DFT results

B2 rhodium aluminide | r2SCAN meta-GGA | volume: 13.2 Å³/atom
cubic CsO4Cl in F-43m, +0.5% uniaxial strain along [110] | GGA-PBE | volume: 22.1 Å³/atom; vs experimental value: unstrained CsO4Cl (F-43m): volume 21.01 Å³/atom (diffraction)